Q: What does DFT (r2SCAN) give for ordered Cs0.5Li0.5Sn (R-3m)?
A: The atomic volume is 35 Å3/atom.

Task: estimate the DFT (r2SCAN) result for the rubidium lithium lanthanum fluoride Rb2LiLaF6 (Fm-3m).
Answer: magnetization M 0.0 μB per atom

Task: estimate the HSE06+D3 result for valentinite (antimony trioxide).
Answer: theoretical E_g^dir 2.73 eV, ρ_calc 6.14 g/cm^3 and decomposition energy (negative if stable) -20 meV/atom
Experimentally, it has an optical gap of 3.3 eV (orthorhombic) and a density of 5.76 g/cm³ (valentinite, printed as specific gravity).

Task: estimate the DFT (r2SCAN) result for MnFe2As (P4/mmm).
Answer: ρ_calc 7.71 g/cm^3, cohesion energy 3.92 eV atom⁻¹ and N(E_F) 0.681 per eV per atom

Task: estimate the r²SCAN+rVV10 result for Ba2GeBr (Pnma).
Answer: atomic volume 35 Å3/atom

Task: estimate the DFT (r2SCAN) result for MgCoGe2 (Pbam) (no spin).
Answer: ρ_calc 6.36 g/cm^3, cohesion energy 3.61 eV atom⁻¹ and N(E_F) 0.331 per eV per atom

Q: What does DFT (r2SCAN) give for ordered Ga0.5Al0.5 (P4/mmm)?
A: The width of the hyperbolic energy window is 0.00 eV, the CIELAB chroma is 0.00, the CIE 1976 lightness (L*) is 97, the CIELAB a* is 0.00, the b* (yellowness/blueness) is 0.00 and the minimum plasma energy over polarizations is 12.95 eV.

Q: What does DFT (r2SCAN) give for the barium platinum selenide BaPtSe2 (P4/mbm) (temperature: 300)?
A: The four-phonon scattering fraction for heat-carrying modes at 300 K from the Boltzmann transport equation with r2SCAN is 8 % and the MFP below which phonons contribute 50% of κ_lat at 300 K (r²SCAN, BTE) is 20.0 nm.

Task: estimate the r²SCAN+rVV10 result for the barium lead chloride Ba7PbCl16 (Fm-3m).
Answer: atomic volume 32 Å3/atom

Task: estimate the r²SCAN, under hydrostatic pressure result for CaTh2CN2 (P-3m1).
Answer: bulk modulus under hydrostatic pressure 131 GPa

Q: What does PBEsol with the coupling to phonons give for the calcium zinc silicide CaZnSi2 (Cmcm)?
A: The electronic heat capacity coefficient γ_el is 3.95 mJ/(mol K²).

Q: What does DFT (r2SCAN) give for SrMg2Sn2 (I4/mmm)?
A: The ρ_calc is 4.41 g/cm^3, the decomposition energy (negative if stable) is -6 meV/atom, the cohesion energy is 2.85 eV atom⁻¹ and the N(E_F) is 0.25 per eV per atom.

Task: estimate the r²SCAN+rVV10 result for BiSbBr2F4 (P1).
Answer: formation enthalpy -1.9 eV atom⁻¹

Q: What does DFT (r2SCAN) give for intermetallic LiGaAl (Cmmm)?
A: The flat-surface absorptance averaged over the solar spectrum is 22 %, the −ε′/ε″ (250 nm) is 2.19, the reflectivity R(λ = 250 nm) is 77 %, the visible light transmission (VLT) at 10 nm film thickness is 14 % and the reflectivity difference ΔR between polarisations at λ = 250 nm is 7 points.

Q: What does r²SCAN, from the optical spectrum give for intermetallic YAu8 (I4/mmm)?
A: The Drude plasma frequency is 5.27 eV.

Q: What does r²SCAN+rVV10 give for ArHfCl3 (P63/mmc)?
A: The minimum plasma energy over polarizations is 0.20 eV, the flat-surface absorptance averaged over the solar spectrum is 71 %, the −ε′/ε″ (633 nm) is 0.00 and the reflectivity R(λ = 633 nm) is 35 %.

Q: What does the Bethe-Salpeter equation (on r²SCAN's bands) give for CsAsS2 (C2/m)?
A: The E_b^BSE (lowest singlet exciton) is 0.590 eV and the E(S_1) − E(T_1) is 289.1 meV.

Task: estimate the r²SCAN+rVV10 result for intermetallic PrRh2Hg2Tl5 (Amm2) (remark: 4f moments left out; the magnetic order is undecided).
Answer: maximum magnetic moment on an individual atom 0.23 μB, J_s 0.02 T, magnitude of the spin polarisation P at the Fermi energy 0.0 % and magnetic energy difference ΔE = E_other − E_FM (lowest-energy other order) 0.1 meV per magnetic atom

Task: estimate the hybrid DFT (HSE06) result for AgBiAs2S6 (P312).
Answer: theoretical E_g^dir 2.42 eV, ρ_calc 3.87 g/cm^3 and decomposition energy (negative if stable) 81 meV/atom

Q: What does the Bethe-Salpeter equation (on r²SCAN's bands) give for magnesium tungstate (Pbcn)?
A: The E_b^BSE (lowest singlet exciton) is 0.779 eV, the energy of the first bright exciton relative to the lowest singlet exciton is 105 meV, the E(first non-dark singlet) − E(S_1) is 105 meV, the total oscillator strength of the lowest bright exciton is 1.55 per nm³, the polarization-maximized oscillator strength of the lowest bright excitonic transition is 4.6 per nm³ and the E(S_1) − E(T_1) is 170.1 meV.

Task: estimate the DFT (PBEsol) result for rock-salt lead telluride (temperature: 300).
Answer: largest eigenvalue of the κ_l tensor at 300 K (Peierls–Boltzmann equation, DFT-PBEsol) 2.43 W m-1 K-1, PBEsol-BTE mean phonon thermal conductivity at 300 K neglecting phonon-isotope scattering 2.44 W m-1 K-1, four-phonon scattering fraction for heat-carrying phonons at 300 K (BTE, PBEsol) 21 %, Λ_50 (PBEsol phonon BTE, 300 K) 8.0 nm, a-axis lattice thermal conductivity at 300 K (BTE, PBEsol) 2.43 W m-1 K-1 and lattice thermal conductivity along the b axis at 300 K from the Boltzmann transport equation with PBEsol 2.43 W m-1 K-1
Measurements on it find a thermal conductivity of 2.5 W/(m K) (300 K).

Q: What does DFT (r2SCAN) give for the lutetium nickel beryllium boride Lu2NiBeB8 (Amm2)?
A: The formation enthalpy is -0.6 eV atom⁻¹.

Task: estimate the DFT (PBE) result for dipotassium ditelluride (P6_3/mmc) (gap: HSE06, wavelength: 589, thickness: 500).
Answer: theoretical Kane energy at the minimum direct band gap 0.84 eV

Task: estimate the r²SCAN, of the electrons alone, at long wavelengths result for the silver yttrium sulfide AgYS2 (I4_1md).
Answer: refractive index n 2.616 and optical birefringence 0.128